Benchmark for MnC12N4H8Se2Cl2 (P-1)

Volume. Calculations give 12.06 Å³/atom with r2SCAN+rVV10. Measurements give 12.43 Å³/atom (100 K, diffraction).